According to HSEsol, monoclinic PbMg3TeSSe2 (Cm) has a theoretical minimum direct energy gap of 2.838 eV. According to LDA (VWN), rhombohedral silver antimony ditelluride has an average DOS within approximately ±0.2 eV of the Fermi level of 0.262 states/eV per atom and an average Fermi velocity of 7.512 10⁵ m/s. At the WC level, trigonal intermetallic Ru2CuAl3 (P3m1) shows an average DOS within approximately ±0.2 eV of the Fermi level of 0.560 states/eV per atom. At the SevenNet-l3i5 (machine-learned potential) level, rhombohedral potassium indium bismuth chloride K2InBiCl6 (R3) shows a wavenumber of the lowest-lying optical phonon at the Brillouin zone centre (negative if imaginary) of 40.56 cm^-1. According to PBEsol, monoclinic Be2Sn2P3Sb (C2) (remark: without LO-TO splitting) has a highest optical phonon frequency at Γ of 578 cm^-1. According to r2SCAN-L, tetragonal intermetallic Au2AgCu (P4/mmm) has a mean atomic volume of 16 Å3/atom. According to PBEsol, rhombohedral Al3B4N7 (R3m) (external pressure of 5 GPa) has a mean atomic volume of 8 Å3/atom. At the PBEsol level, tetragonal intermetallic TaNbCo4Al6 (I4/mmm) ((100) plane strained biaxially by -1%) shows a mean atomic volume of 13 Å3/atom. According to r2SCAN, monoclinic KRbLaYTe4 (P2/m) ((001) plane strained biaxially by -0.8%) has a wavenumber of the lowest-lying optical phonon at the Brillouin zone centre (negative if imaginary) of 47.98 cm^-1. At the MS2 level, AuGe2SiP4 (Fmm2) (remark: doubtful: it includes the strain energy of another functional's geometry) shows a formation energy from the elements of 0.0 eV/atom. According to PBEsol, cubic sodium silver hafnium sulfide NaAg3HfS4 (P-43m) has an incompressibility of 39 GPa. According to PBEsol, trigonal intermetallic SrCa2Bi2 (P-3m1) has a me* of 0.11 m0. According to PBEsol, tetragonal KBaAgVSe4 (I-4) has a net magnetic moment μ of 0.1 Bohr magnetons per atom. As measured, TiN (Fm-3m) has a Poisson's ratio of 0.222 (ceramic, hot isostatically pressed at 180 MPa, about 99.3% dense, vibrating discs), a longitudinal speed of sound of 9.4 km/s (Brillouin scattering), a transverse speed of sound of 5.72 km/s (Brillouin scattering) and a Debye temperature of 636 K (B1, calorimetric, computed per mole of metal atoms only, low-temperature specific heat). At the r2SCAN level, osbornite (titanium(III) nitride) shows a max. Γ phonon freq. (computed cell) of 564.1 cm^-1, an isotropic Poisson ratio (VRH) of 0.220, a polycrystalline longitudinal sound velocity of 10.26 km s⁻¹, a polycrystalline transverse sound velocity of 6.145 km s⁻¹ and a Debye temperature from elastic constants of 954.9 K. When unstrained CaSO4 (Cmcm) is measured, the highest zone-centre phonon is 1160 cm⁻¹ (Raman). According to PBEsol, insoluble anhydrite (anhydrous calcium sulfate) (ε_[100] = +1.6%, uniaxial) (remark: without LO-TO splitting) has a highest optical phonon frequency at Γ of 1123 cm^-1. According to EAM (force field), L12 Pt3Ag (Pm-3m) (-0.8% uniaxial strain along [001]) has an elastic strain energy of 0.398 meV/atom and a σ_uniaxial (tensile > 0) of -1.058 GPa. According to r2SCAN, SnSi3 (R-3m) (-3% biaxial strain in the (0001) plane) has a mean atomic volume of 22 Å3/atom. According to r2SCAN, tetragonal silver zinc aluminum selenide AgZn2AlSe4 (I-42m) (remark: without LO-TO splitting) has a highest optical phonon frequency at Γ of 361 cm^-1. According to HSE12s, hexagonal intermetallic PtAg5 (P-6m2) has a theoretical VBM–CBM gap of 0.0 eV. According to r2SCAN, cubic intermetallic TiVZn4 (F-43m) (remark: not the ground state) has a theoretical VBM–CBM gap of 0.0 eV. According to HISS+SOC, Cd2Zr3O8 (C2/m) (-1.6% uniaxial strain along [001]) has a theoretical minimum direct energy gap of 5.912 eV. According to HSE06, cubic nickel palladium zinc arsenide NiPd3Zn4As4 (P-43m) has a formation energy from the elements of -0.4 eV/atom. According to vdW-DF3-opt1, NaIF2 (P63/mmc) (remark: doubtful) has a wavenumber of the lowest-lying optical phonon at the Brillouin zone centre (negative if imaginary) of -84.22 cm^-1. According to HSE06, orthorhombic scandium hafnium sulfide Sc2HfS4 (Cmmm) has a mean atomic volume of 20 Å3/atom. According to HSE06, tetragonal Ba4GeS5 (I4) (remark: doubtful: it includes the strain energy of another functional's geometry) has a formation energy from the elements of -1.8 eV/atom. In the lab, CoSi2 (Fm-3m) shows a volume of 12.87 Å³/atom (diffraction). According to OFR2, CoSi2 (I4/mcm) has a mean atomic volume of 12 Å3/atom. At the PBEsol level, Ba2PtH4 (I4/mmm) shows a me* of 0.49 m0. At the PET-OMat-S (machine-learned potential) level, monoclinic Mg6Se4TeS (Cm) shows a wavenumber of the lowest-lying optical phonon at the Brillouin zone centre (negative if imaginary) of 40.33 cm^-1. According to SevenNet-0 (machine-learned potential), CdSn2As2 (R-3m) (+1.5% shear strain between [11-20] and [1-100]) has an elastic strain energy of 0.215 meV/atom and a shearing stress (τ) of 0.200 GPa. According to HSE06, Sc2AuIn (P4/mmm) (at 1 GPa) (remark: doubtful: differences from other cells or methods may come from unequal k-meshes, smearings or other settings; without LO-TO splitting) has a highest optical phonon frequency at Γ of 246 cm^-1. According to LDA, monoclinic copper zirconium telluride Cu2ZrTe3 (C2/m) (external pressure of 2 GPa) has an average DOS within approximately ±0.4 eV of the Fermi level of 0.141 states/eV per atom. According to GAM, BaGa2H6 (R3m) has a relative permittivity εr (electronic contribution, averaged over directions) of 3.965, a n_avg (long-wavelength limit, mean over directions) of 1.991 and an optical birefringence (extraordinary minus ordinary) of -0.101.